PBEsol, at 300 K with vibrations run on D022 niobium trialuminide finished: V(300 K) from PBEsol including phonons = 15.82 Å3/atom
r2SCAN, of the electrons alone, at long wavelengths run on scheelite LLF finished: optical refractive index = 1.510, optical anisotropy Δn = 0.028; vs observed: refractive index 1.494 (scheelite, at 632.8 nm, along c, 300 K)
DFT (r2SCAN) run on Rb₂CdTiO₄ (space group #82) finished: atomic volume = 18.6 Å3/atom
DFT (PBEsol) run on MnP-type WP (space group Pnma) finished: αK_T (PBEsol, 300 K) = 4.40 MPa/K, abs(mean α_L) (PBEsol, 300 K) = 6.3 ppm/°C
DFT (r2SCAN) run on soda ash (space group #15) finished: static dielectric constant ε_0 = 5.0; vs observed: Na2CO3 (C2/m): static permittivity 8.75 (291 K, dielectric measurement at 200 kHz)
DFT (PBEsol) run on Li₂CaGa (space group #225) finished: density = 2.66 g/cm³, density of states at the Fermi level = 0.74 per eV per atom
a calculation of effective masses (r2SCAN on HSE06's structure, without spin-orbit coupling) run on CsAlTe2 (space group I-42d) finished: hole effective mass in the lightest direction = 1.11 m₀, highest hole effective mass in any crystal direction = 2.40 m₀, splitting between the top two valence bands at the VBM = 0.26 eV, minimum CB to CB+1 separation ΔE_min around the CBM = 0.24 eV, minimum vertical separation between the two highest valence bands near the VBM (r2SCAN) = 0.17 eV
r2SCAN+rVV10 run on Ge₂TeI₂ (space group #166) finished: density = 5.51 g/cm³, energy relative to competing phases = 34 meV atom⁻¹, cohesion energy = 2.88 eV atom⁻¹